With rigid-ion Morse (force field), we obtain for magnesium metastannate (R32) a cell volume per atom of 11.4 Å³/atom.

With SG4, we obtain for Nb7Pt (P4/mmm) a lowest optical-branch frequency at the BZ center (negative for an imaginary mode) of 106.8 cm^-1.

With DFT (r2SCAN), we obtain for half-Heusler TiIrAs (F$\bar{4}$3m) (at 4 GPa) a lowest optical-branch frequency at the BZ center (negative for an imaginary mode) of 209.2 cm^-1.

Calculations on CuSn$_{4}$ (Ccce) (+2% uniaxial strain along [010], other dimensions held) with DFT (r2SCAN) (remark: without LO-TO splitting) yield a highest Γ-point phonon frequency of 143 cm^-1.

With DFT (r2SCAN), we obtain for BaAg$_{2}$Pb$_{2}$ (I4/mmm) a cell volume per atom of 29.1 Å³/atom.

Calculations on ScSbO$_{4}$ (C2/m) with hybrid DFT (HSE06) (remark: without LO-TO splitting) yield a highest Γ-point phonon frequency of 876 cm^-1.

With hybrid DFT (HSE06), we obtain for chromium diarsenide (P6$_{3}$/mmc) a cell volume per atom of 16.6 Å³/atom.

Calculations on B1 calcia (-1.6% biaxial strain in the (111) plane) with r²SCAN+D3(BJ)-ATM yield a cell volume per atom of 13.3 Å³/atom. When unstrained CaO (Fm-3m) is measured, the volume is 13.97 Å³/atom (293 K, diffraction).